1. Ti<sub>4</sub>Cr<sub>2</sub>Ra<sub>2</sub>O<sub>13</sub> in C2/m: r²SCAN+U formation energy -3.11 eV/atom
2. EuGe in Cmcm: r²SCAN (remark: metallic, and in good metals electrons carry most of the heat) bulk over shear modulus 1.46, longitudinal sound speed 3.69 km/s, transverse sound speed 2.21 km/s, mean sound speed 2.44 km/s, Debye temperature 245 K, minimum lattice thermal conductivity 0.51 W/(m K)
3. GaZnCa<sub>6</sub> in I4/mmm: r²SCAN shear modulus 17.8 GPa, Young's modulus 43.2 GPa, Poisson ratio 0.21, density 2.35 g/cm³, hydrostatic bulk modulus 24.8 GPa, universal anisotropy index 0.36
4. GaRu<sub>2</sub>La<sub>6</sub> in C2/m: r²SCAN resistivity times mean free path along worst axis 21.0 ×10⁻¹⁶ Ω m²
5. Au<sub>2</sub>La<sub>3</sub>Ge<sub>2</sub> in C2/m: r²SCAN electrons per atom (filled shells, La 5d) 2.1, band centre from the Fermi level (filled shells, La 5d) -2.36 eV, electrons per atom (filled shells, La 4f) 0.2, band centre from the Fermi level (filled shells, La 4f) -1.97 eV, electrons per atom (filled shells, Au 5d) 9.5, band centre from the Fermi level (filled shells, Au 5d) -5.12 eV
6. α-nitrogen (N): HSE06 calculated band gap 9.65 eV [experimental value: N2 (Pa-3): optical gap = 8.5 eV (film, 6 K, VUV absorption)]
7. Zr<sub>2</sub>CeK<sub>3</sub>Se<sub>6</sub> in C2/m: r²SCAN+rVV10 formation energy -1.69 eV/atom
8. (NH<sub>4</sub>)<sub>2</sub>C<sub>6</sub>O<sub>8</sub>N<sub>6</sub> in C2/m: r²SCAN+rVV10 electron effective mass 1.80 m_e
9. AgSnAsSe3 in P21/m: r²SCAN+rVV10 electrons per atom (filled shells, Ag 4d) 9.8, band centre from the valence band top (filled shells, Ag 4d) -4.14 eV, electrons per atom (filled shells, Sn 5s) 1.9, band centre from the valence band top (filled shells, Sn 5s) -5.86 eV, electrons per atom (filled shells, Sn 5p) 1.8, electrons per atom (filled shells, As 4s) 1.9
10. YbBeF4 in P21/c: r²SCAN shear modulus 34.3 GPa, Young's modulus 89.7 GPa, Poisson ratio 0.31, density 6.12 g/cm³, hydrostatic bulk modulus 77.5 GPa, universal anisotropy index 0.62
11. PdNiY<sub>2</sub>O<sub>6</sub> in C2/m: r²SCAN+U largest spin moment within a sphere 1.61 μB
12. SnHfCuS<sub>3</sub> in Pmma: r²SCAN+rVV10 quadrupole coupling size (Hf) 583 MHz, highest NQR line (Hf) 124 MHz, field gradient Vzz (Sn) -27.0 ×10²¹ V/m², field gradient's asymmetry (Sn) 0.14